tetragonal ZrGeO4 (space group P-4m2, tetragonal) by DFT-PBE -> V/N 10.9 Å³/atom [expt.: ZrGeO4 (I41/a): volume 10.41 Å³/atom (diffraction)]
hexagonal VMoS2Se2 (space group P-6m2, hexagonal), +1.5% (0001) biaxial strain, out-of-plane dimension fixed by PBE+D3(BJ) -> magnetic moment per atom 0.12 μB/atom
rhombohedral AlScGa2O6 (space group R3, rhombohedral) by DFT-PBEsol (remark: doubtful) -> orientationally averaged effective hole mass (harmonic average) 1.886 m₀
alpha-BeCl2 by PBE+D3 -> orientationally averaged effective hole mass (harmonic average) 3.106 m₀
cubic SnHfSr2O6 (space group Fm-3m, cubic) by DFT (r2SCAN) -> V/N 13.6 Å³/atom
tetragonal CrN (space group I4/mmm, tetragonal), under an applied pressure of 10 GPa by hybrid DFT (HSE06) -> magnetic moment per atom 0.00 μB/atom
rock-salt ScS (space group Fm-3m, cubic) by DFT-PBE -> incompressibility 100 GPa
Pb2SnTiO6 (space group Pmm2) by DFT (r2SCAN) (remark: doubtful: it includes the strain energy of another functional's geometry) -> formation enthalpy -2.06 eV atom⁻¹
InGaZnO4 (space group R3m), -3% uniaxial strain along [11-20], other dimensions held by DFT-PBEsol -> ΔE vs. the undeformed cell 9.052 meV per atom, uniaxial stress (tension positive) -8.083 GPa
rhombohedral Al2GaInS6 (space group R3, rhombohedral) by DFT-PBE -> electron band mass 0.13 m₀
orthorhombic TiHfPb2O6 (space group Pmm2, orthorhombic), -1% biaxial strain parallel to (001) by PET-MAD-S 1.6 (machine-learned potential) -> frequency of the lowest Γ-point optical mode (negative values denote imaginary frequencies) 35.55 cm-1
cubic AlRuLa2O6 (space group Fm-3m, cubic) by LAK -> V/N 12.0 Å³/atom
rhombohedral Sc3GaO6 (space group R3, rhombohedral) by DFT (LDA) (remark: doubtful: it includes the strain energy of another functional's geometry) -> formation enthalpy -3.45 eV atom⁻¹
hexagonal ordered Na0.75Li0.25S (space group P-6m2, hexagonal), uniaxially strained by -3% along [0001] by DFT-PBEsol (remark: doubtful) -> static k value 9.0
stannite-type SnZnCu2Se4, [001] axis strained by -3%, remaining dimensions unchanged by DFT-PBEsol -> average nearest-neighbor distance 2.397 Å, shortest Se–neighbor distance in the first coordination shell 2.363 Å, longest Se bond length in the first coordination shell 2.570 Å
monoclinic Sc2GeSiO7 (space group Cm, monoclinic), +3% (001) biaxial strain, out-of-plane dimension fixed by DFT-PBEsol -> average nearest-neighbor distance 1.777 Å, shortest Ge–neighbor distance in the first coordination shell 1.749 Å, longest Ge bond length in the first coordination shell 1.774 Å